Calculated properties

When BaMnSb2 (space group I4/mmm) (+2.4% biaxial strain in the (001) plane) is calculated with PBE (remark: not the ground state), the volume is 31 Å³ per atom. When unstrained BaMnSb2 (I4/mmm) is measured, the volume is 31.22 Å³/atom (diffraction).
We ran PBEsol on GaGeV₆ (space group Pm3̄) and found that its volume is 13 Å³ per atom.
We ran SevenNet-0 (machine-learned potential) on BaSrSnTiO6 (space group Pmmm) (+1% uniaxial strain along [001]) and found that its volume is 14 Å³ per atom.
When zinc-blende CuI ((111)-plane biaxial strain: -2.25%, cell clamped out of plane) is calculated with PBEsol, the lowest optical phonon at the zone centre (negative if imaginary) is 161.8 cm⁻¹, the mean electronic relative permittivity is 6.760 and the long-wavelength refractive index (mean over directions) is 2.600. In experiments on unstrained CuI (F-43m), the electronic permittivity is 5.5 (optical dielectric constant) and the refractive index is 2.346 (at 589 nm, 298 K).
When spinel CdCr2S4 (space group Fd-3m) (spins alternating (001) planes) is calculated with HSE06, the magnetic moment is 0.0 μB per atom. As measured, CdCr2S4 (spinel, Fd-3m) has a saturation moment per atom of 0.843 μB.
We ran LDA on the cadmium indium aluminum oxide CdInAlO₄ (space group Imma) (+1.5% equibiaxial strain in (001)) and found that its electron effective mass is 0.20 electron masses.
We ran r2SCAN on the hafnium tungsten oxide HfWO₅ (space group Pmc2₁) (remark: doubtful) and found that its hole mass (harmonic mean over directions) is 3.200 m_e.
When wurtzite InN (-0.75% equibiaxial strain in (0001)) is calculated with PBEsol, the volume is 15 Å³ per atom. In the lab, unstrained InN (P63mc) shows a volume of 15.39 Å³/atom (diffraction).
When the yttrium gadolinium copper oxide YGdCuO₄ (space group Cmcm) (same cell size and shape as LaGdCuO₄) is calculated with r2SCAN, the magnetic moment is 1.0 μB per atom.
We ran LAK on C₂SiTa (space group P6₃mc) and found that its density of states within about 0.2 eV of the Fermi level is 0.306 states/eV per atom.
When the manganese iron nitride Mn₂Fe₂N (space group Cmmm) is calculated with PBEsol, the lattice constant a is 5.673 Å, the lattice constant b is 6.452 Å, the lattice constant c is 2.754 Å, the density is 7.762 g/cm³, the mean distance to the nearest neighbour is 1.873 Å and the shortest distance from Mn to its first shell of neighbours is 1.941 Å.
When the bismuth sulfide Bi₂S₃ (space group R3̄m) is calculated with r2SCAN+rVV10, the volume is 26 Å³ per atom. Experimentally, Bi2S3 (Pnma) has a volume of 25.11 Å³/atom (diffraction).
We ran SevenNet-l3i5 (machine-learned potential) on CdGe2Te3 (space group P-3m1) (remark: without LO-TO splitting) and found that its highest zone-center phonon is 153 cm⁻¹.
When RuAgCu (space group P3m1) is calculated with PBEsol, the density is 10.90 g/cm³, the mean distance to the nearest neighbour is 2.613 Å, the lattice constant a is 2.681 Å, the lattice constant c is 6.669 Å and the mean distance from the Ru site to its 12 nearest neighbours is 2.697 Å.
We ran PBEsol on AlGaNP (space group P3m1) and found that its volume is 15 Å³ per atom.
We ran PBEsol on the lanthanum yttrium lutetium oxide LaYLu₂O₆ (space group Pm) (+2% axial strain in the [100] direction) and found that its electron effective mass is 0.57 electron masses.